Cr$_5$Re (space group Cmmm) by LDA → volume per atom 11.5 Å³ per atom
AuCu4Mg3Zn (space group Fmm2) by optB86b-vdW → density of states N(E) averaged over approximately E$_F$ ± 0.2 eV 0.292 states/eV per atom
MnSTe (space group F$\bar{4}$3m) by GGA-PBEsol → Voigt–Reuss–Hill shear modulus 38.70 GPa, Hill Young's modulus E$_H$ 98.49 GPa, C$_{11}$ 113.2 GPa, C$_{12}$ 51.63 GPa, C$_{44}$ 45.10 GPa, Poisson's ratio (Hill) 0.273
ZrSrSb (space group I4/mmm) by MACE-MPA-0 (machine-learned potential) → volume per atom 29.4 Å³ per atom
Ti4CoNi3 (space group Cm), Cm order with 50% unlike pairs by r²SCAN+rVV10 → calculated electronic band gap 0.00 eV
HgAg$_2$SiS$_4$ (space group Pmn2$_1$), -3% equibiaxial strain in (001) by HSE → length of lattice vector a 7.469 Å, cell parameter along the b axis 6.861 Å, unit cell dimension c 6.797 Å, crystal density 5.460 g/cc, average nearest-neighbor distance 2.267 Å, shortest Si nearest-neighbour distance 2.115 Å
Zn$_2$MgO$_3$ (space group P$\bar{3}$m1), -0.8% equibiaxial strain in (0001) by GGA-PBEsol → calculated electronic band gap 1.58 eV [observed: Zn2MgO3 (alloy, P63mc): band gap = 3.99 eV (film, optical transmission)]
C$_{10}$H$_{18}$Br$_2$N$_4$S$_2$Sn (space group P$\bar{1}$), -2.4% [010] uniaxial strain by PET-MAD-S 1.6+D3(BJ) (machine-learned potential) → σ (uniaxial, tension positive) -0.618 GPa
AlInAu$_6$ (space group P4/mmm) by HSE → volume per atom 17.7 Å³ per atom
Mg2AgF5 (space group Cmcm), +2% biaxial strain in the (001) plane by HSE → d$_{max}$ from Ag to its first coordination shell 2.458 Å, perpendicular strain ε$_⊥$ along the (001) normal -1.577 %
W$_5$Ta$_4$ (space group C2/m) by SOGGA11 → density of states N(E) averaged over approximately E$_F$ ± 0.2 eV 0.577 states/eV per atom
GaCrB$_2$O$_6$ (space group R$\bar{3}$), +1.5% [0001] uniaxial strain by rSCAN → highest spin moment of any atom 2.743 μB
SmIr3B (space group Pm-3m) by SevenNet-l3i5 (machine-learned potential) (remark: without LO-TO splitting) → highest phonon wavenumber at q = 0 (without LO–TO splitting) 367 cm-1
BiMg$_2$KCsSb (space group Aem2), using the RbKMg$_2$BiSb cell parameters by M05-2X → calculated direct gap E$_g$,dir 3.347 eV
ZrCaSeO$_6$ (space group P312) by BEEF-vdW → calculated electronic band gap 1.88 eV
W$_3$Se$_2$Te$_4$ (space group P3m1), under uniaxial strain of +1.6% in the [1$\bar{1}$00] direction, other dimensions fixed by r²SCAN+rVV10 → average nearest-neighbor distance 2.666 Å, shortest Se nearest-neighbour distance 2.571 Å, d$_{max}$ from Se to its first coordination shell 2.585 Å
VBaAs$_2$O$_8$ (space group C2/m), +0.5% equibiaxial strain in (001) by CHGNet 0.3.0 (machine-learned potential) → volume per atom 15.3 Å³ per atom [observed: unstrained VBaAs2O8 (P21/c): volume = 13.99 Å³/atom (diffraction)]
In$_4$Au$_4$TeSe$_7$ (space group Pm) by HSE → calculated electronic band gap 2.17 eV
Fe$_4$MnTi (space group F$\bar{4}$3m) by r²SCAN (remark: doubtful) → total magnetic moment per atom 1.90 μB/atom
carbon dioxide (CO$_2$) (space group P4$_2$/mnm) by SevenNet-0+D3(BJ) (machine-learned potential) (remark: doubtful: it relaxed to a cell whose proportions differ from the given one's by over 8%) → C$_{11}$ 11.51 GPa, C$_{12}$ 14.41 GPa, C$_{13}$ 10.54 GPa, C$_{33}$ 43.05 GPa, C$_{44}$ 8.45 GPa
Ga$_2$TeSe (space group P6$_3$mc) by GW (G₀W₀@PBEsol) → calculated direct gap E$_g$,dir 1.053 eV [observed: GaTe0.5Se0.5 (alloy, monoclinic, C2/m): band gap = 1.8 eV (nanostructure, photoluminescence)]
Hg2SeTe (space group P-4m2), P-4m2 order with 33% unlike pairs by GGA-PBEsol → volume per atom 31.8 Å³ per atom
LuBaP$_2$O$_8$ (space group P$\bar{3}$m1) by HSE12s+SOC → calculated electronic band gap 0.00 eV
GaAlPt$_2$Ca (space group P4/nmm), using the CaPt$_2$AlSi cell parameters by GGA-PBEsol → C$_{33}$ 202.5 GPa, C$_{44}$ 39.54 GPa, Poisson's ratio (Hill) 0.393, longitudinal wave velocity of the polycrystalline aggregate 4.258 km/s, v$_t$ (polycrystal) 1.789 km/s, Debye temperature from elastic wave velocities 231.2 K
Zr$_4$Mg$_5$ (space group I4/mmm), -2% equibiaxial strain in (110) by r²SCAN+D3(BJ) → volume per atom 21.8 Å³ per atom
AlGa$_2$B$_2$As$_5$ (space group R3m), R3m ordered phase, 30% dissimilar pairs by SevenNet-0 (machine-learned potential) → volume per atom 19.2 Å³ per atom
Sn$_3$Nb$_2$SSe$_9$ (space group P3m1), +4.5% equibiaxial strain in (0001) by LDA → density of states N(E) averaged over approximately E$_F$ ± 0.4 eV 0.395 states/eV per atom
Ni$_4$PtCo$_3$ (space group Cm) by PET-OMat-S (machine-learned potential) → lowest zone-center optical phonon frequency (negative if imaginary) 85.33 cm-1
ScOBr (space group C2/m) by r²SCAN+D3(BJ) (remark: doubtful) → hole effective mass m$_h$* harmonically averaged over directions 1.319 m0
GaInSbAs (space group Pm) by SCAN (remark: doubtful: it includes the strain energy of another functional's geometry) → enthalpy of formation -0.21 eV per atom
antimony sulfide (Sb$_2$S$_3$) (space group R$\bar{3}$c) by PBE0 → calculated electronic band gap 2.29 eV [observed: Sb2S3 (orthorhombic, Pnma): band gap = 1.72 eV (298 K, direct)]
zinc-blende cadmium sulphide (space group F$\bar{4}$3m) by GGA-PBEsol → volume per atom 24.9 Å³ per atom [observed: volume = 24.81 Å³/atom (diffraction)]